Cs2HfW3O12 (space group C2)
functional: HSE06
calculated E_g^dir: 4.43 eV
calculated band-gap energy (incl. SOC): 4.35 eV
calculated smallest same-k valence-to-conduction gap with SOC: 4.40 eV
lab value: CsHf0.5W1.5O6 (alloy, Fd-3m): band gap = 3.5 eV (diffuse reflectance)